{"compound": "Y5SbP4", "space_group": "Immm, no. 71", "method": "HSE12s", "computed bandgap energy [eV]": 0.00}
{"compound": "GaAl3N4", "space_group": "C2/m, no. 12", "method": "HSE", "computed bandgap energy [eV]": 4.62, "expt.": "Al0.75Ga0.25N (alloy, wurtzite, P63mc): band gap 5.25 eV (film, 300 K, deep-UV photoluminescence)"}
{"compound": "Na2CuAsS4", "space_group": "I-42m", "system": "on the lattice of Na2CuSbS4", "method": "HSE", "min. optical phonon freq. at Γ (imag. as negative) [1/cm]": 64.35}
{"compound": "In4GeBi2S", "space_group": "I-42m", "method": "PET-MAD-S 1.6 (machine-learned potential)", "min. optical phonon freq. at Γ (imag. as negative) [1/cm]": 40.00}
{"compound": "ReMo2Mn", "space_group": "F-43m", "method": "r²SCAN+SOC", "remark": "not the ground state; doubtful", "near-Fermi-level density of states (DOS, window half-width ≈ 0.2 eV) [states/eV per atom]": 0.538, "largest on-site spin moment [μB]": 3.191, "magnitude of the largest atomic orbital magnetic moment [μB]": 0.066}
{"compound": "Mg5OSe4", "space_group": "I-4m2, no. 119", "method": "r²SCAN+D3(BJ)", "conduction-band effective mass [m0]": 0.22}
{"compound": "lanthanum disulphide", "space_group": "C2/m, no. 12", "method": "HSE", "remark": "doubtful: it includes the strain energy of another functional's geometry", "E_form [eV atom⁻¹]": -2.04, "expt.": "LaS2 (phase not stated): formation enthalpy -148.3 kcal/mol (298 K)"}
{"compound": "CaAl2O4", "space_group": "P21/m", "system": "-1.2% uniaxial strain along [100]", "method": "B1WC", "computed bandgap energy [eV]": 6.65}